{"formula": "GeSi5", "sg": "P2/c", "case": "+3% biaxial strain in the (001) plane", "xc": "MS2", "volume per atom [Å³ per atom]": 21.2}
{"formula": "RhGa2O6", "sg": "Pnnm", "xc": "TM", "DOS within ~0.4 eV of EF [states/eV per atom]": 0.556}
{"formula": "ordered Ga0.375Al0.625P0.875As0.125", "sg": "R3m", "case": "under biaxial strain of -0.75% in the (0001) plane", "xc": "r2SCAN", "conduction-band effective mass [m_e]": 0.35}
{"formula": "Rb2I3BrF2", "sg": "Cmcm", "case": "ordered, space group Amm2, 50% unlike pairs", "xc": "PBE0-1/3+SOC", "calculated band-gap energy [eV]": 3.52}
{"formula": "intermetallic LaCoZn3", "sg": "Pm-3m", "case": "external pressure of 10 GPa", "xc": "r2SCAN", "magnetic moment [μ_B/atom]": 0.14}
{"formula": "ordered CdS0.25Se0.5Te0.25", "sg": "I-42m", "xc": "PBEsol", "remark": "doubtful", "average electronic part of the relative permittivity": 8.292, "direction-averaged n(0)": 2.880}
{"formula": "ordered GeSe0.25Te0.75", "sg": "Cm", "xc": "HSE06", "unit-cell parameter a [Å]": 7.597, "cell parameter along the b axis [Å]": 4.121, "lattice parameter c [Å]": 13.84, "density [g/cc]": 5.919, "mean distance to the closest neighbouring atom [Å]": 2.739, "β (conventional cell) [degrees]": 103.0}
{"formula": "barium titanate (BaTiO3)", "sg": "P21/m", "xc": "r2SCAN", "remark": "doubtful", "conduction-band effective mass [m_e]": 2.51, "experimental value": "BaTiO3 (P4mm): electron mass 6.5 m_e"}
{"formula": "intermetallic Ca3LaRh4Sn8", "sg": "Cm", "case": "external pressure of 1 GPa", "xc": "r2SCAN", "longest La bond length in the first coordination shell [Å]": 3.551, "volume change [%]": -1.325}
{"formula": "Zn2SbMn3O8", "sg": "R-3m", "xc": "optPBE-vdW", "remark": "not the ground state", "magnetic moment [μ_B/atom]": 0.99}
{"formula": "magnesium hexafluorogermanate (MgGeF6)", "sg": "P-31c", "xc": "LDA", "conduction-band effective mass [m_e]": 0.61}
{"formula": "intermetallic NiAg2Cu2Ir2", "sg": "P1", "case": "ordered, space group Cm, 82% unlike pairs", "xc": "EV93", "DOS within ~0.4 eV of EF [states/eV per atom]": 1.138}
{"formula": "Fe2Ir5Ni2Si (iron iridium nickel silicide)", "sg": "P4/mmm", "xc": "LDA", "DOS within ~0.2 eV of EF [states/eV per atom]": 1.143}
{"formula": "Y8Se3 (yttrium selenide)", "sg": "R-3m", "xc": "LDA", "DOS within ~0.4 eV of EF [states/eV per atom]": 1.093}
{"formula": "HgSiCl6", "sg": "R-3", "xc": "r2SCAN", "formation energy from the elements [eV atom⁻¹]": -0.92}
{"formula": "AgCo2GaTe4 (silver cobalt gallium telluride)", "sg": "I-42m", "xc": "r2SCAN", "remark": "not the ground state; doubtful", "volume per atom [Å³ per atom]": 26.1}
{"formula": "intermetallic ScTa2In4", "sg": "I4/mmm", "xc": "r2SCAN", "density [g/cc]": 9.738, "mean distance to the closest neighbouring atom [Å]": 2.924, "unit-cell parameter a [Å]": 7.179, "lattice parameter c [Å]": 5.732, "average distance from the In site to its 9 nearest neighbors [Å]": 2.966}
{"formula": "HfZrVTe6 (hafnium zirconium vanadium telluride)", "sg": "Cm", "case": "ferromagnetic order", "xc": "rVV10", "volume per atom [Å³ per atom]": 29.9}
{"formula": "intermetallic Rb2K2CdBi2", "sg": "R-3m", "case": "biaxially strained by +2% in the (10-10) plane, cell otherwise fixed", "xc": "PBEsol", "calculated band-gap energy [eV]": 0.27}
{"formula": "intermetallic MgCoGa", "sg": "P4/nmm", "xc": "PET-OMat-S (machine-learned potential)", "volume per atom [Å³ per atom]": 16.0}
{"formula": "ordered Sr0.5Ca0.5Si0.75Ge0.25N", "sg": "Pm", "xc": "PBEsol", "volume per atom [Å³ per atom]": 16.0}
{"formula": "Ba5B3O9F", "sg": "Cm", "xc": "PBEsol0", "calculated lowest direct bandgap [eV]": 5.923, "experimental value": "Ba5B3O9F (orthorhombic, Sr5(BO3)3F type, Pnma): optical gap 5.3 eV (single crystal, 300 K, optical absorption)"}
{"formula": "CdZn3SnO6 (cadmium zinc tin oxide)", "sg": "R3m", "case": "strained +4.5% in shear between [1-100] and [0001]", "xc": "PBEsol", "calculated band-gap energy [eV]": 0.00}
{"formula": "intermetallic CoNi4", "sg": "I4/m", "xc": "HSE12", "magnetic moment [μ_B/atom]": 1.07}